compound & space group & case & measured & method & remark & result \\
\hline
potassium metatantalate (KTaO₃) & Pm3̄m, cubic & +1% uniaxial strain along [111] & unstrained KTaO3 (Pm-3m): volume 12.69 Å³/atom (298 K, diffraction) & rev-vdW-DF2 & - & V/N 12.7 Å³ per atom \\
Au₂RbCsCl₂F₄ & Cm, monoclinic & - & - & PBEsol & doubtful & m_e* 5.13 m0 \\